Within r2SCAN, rhombohedral Ba2BiO6Sb is found to have a mean atomic volume of 16 Å3/atom. Measurements on it find a volume of 15.66 Å³/atom (diffraction).